As measured, SnBr4 (P21/c) has a volume of 38.96 Å³/atom (diffraction). r²SCAN+D3(BJ) predicts that SnBr₄ [P4̄3m] has a V/N of 36.5 Å³ per atom. DFT-r2SCAN gives In₂PSb [P4/mmm] a DOS within ~0.2 eV of E_F of 0.552 states/eV per atom and an average Fermi velocity of 7.355 10⁵ m/s. DFT (LDA) predicts that Ba₃RhNbO₇ [I4mm] (remark: doubtful) has a DOS within ~0.4 eV of E_F of 0.227 states/eV per atom. DFT-r2SCAN gives YAl₄N₅ [R3̄m] a theoretical electronic band gap of 0.74 eV. WC gives MgCd2ZnSe4 [I-4] (-2.4% biaxial strain in the (001) plane) an electron band mass of 0.10 m_0. GLLB-SC predicts that cubic PbTiO₃ (at p = 12 GPa) has a hole conductivity effective mass (directional harmonic mean) of 0.499 m_0. rev-vdW-DF2 gives Ga₄TeSe₂S [P3m1] (P3m1-ordered, unlike-pair fraction 12%) (remark: doubtful: it includes the strain energy of another functional's geometry) a total energy with respect to the P3m1 configuration with 25% unlike-atom pairs of -0.005 meV atom⁻¹. DFT-r2SCAN predicts that Sn₃SiO₈ [C2/m] (+1% biaxial strain parallel to (001)) has an electron band mass of 0.25 m_0. DFT-PBE gives Cd2SnGeO6 [R3] (at 16 GPa) an a of 5.362 Å, a c of 13.03 Å, a ρ of 7.865 g/cm3, an avg. NN distance r_NN of 1.958 Å, a smallest first-neighbour distance of tin of 2.036 Å and a longest Sn bond length in the first coordination shell of 2.037 Å. DFT-PBE gives La₂YLuO₆ [Pm] (-1.2% uniaxial strain parallel to [010]) a theoretical minimum direct energy gap of 4.234 eV. DFT-PBEsol predicts that FeCo₂Pt [Pmm2] (uniaxial strain ∥ [010]: +2.4%, transverse dimensions constant) has a DOS within ~0.2 eV of E_F of 0.941 states/eV per atom, a spin polarisation in the vicinity of the Fermi level of -61.06 %, a maximum site-projected spin moment of 2.737 Bohr magnetons, an energy relative to the unstrained structure of 8.339 meV atom⁻¹ and a uniaxial stress (tension positive) of 9.124 GPa. DFT-PBE gives Ni3PdIn2 [I4mm] a V/N of 15.9 Å³ per atom. rSCAN predicts that PtHgIn [P3m1] (-3.6% biaxial strain parallel to (0001)) has a theoretical electronic band gap of 0.00 eV. EAM (force field) predicts that CoAl₂ [P3̄m1] (at p = 2 GPa) has a min. optical phonon freq. at Γ (imag. as negative) of 178.8 1/cm. DFT-PBE predicts that HfZrNb₂O₈ [Cm] has a ΔE_f of -2.96 eV per atom. In experiments on TaC (Fm-3m), the bulk modulus is 330 GPa. AM05 predicts that rock-salt TaC [Fm3̄m] has a bulk modulus B_0 of 349 GPa.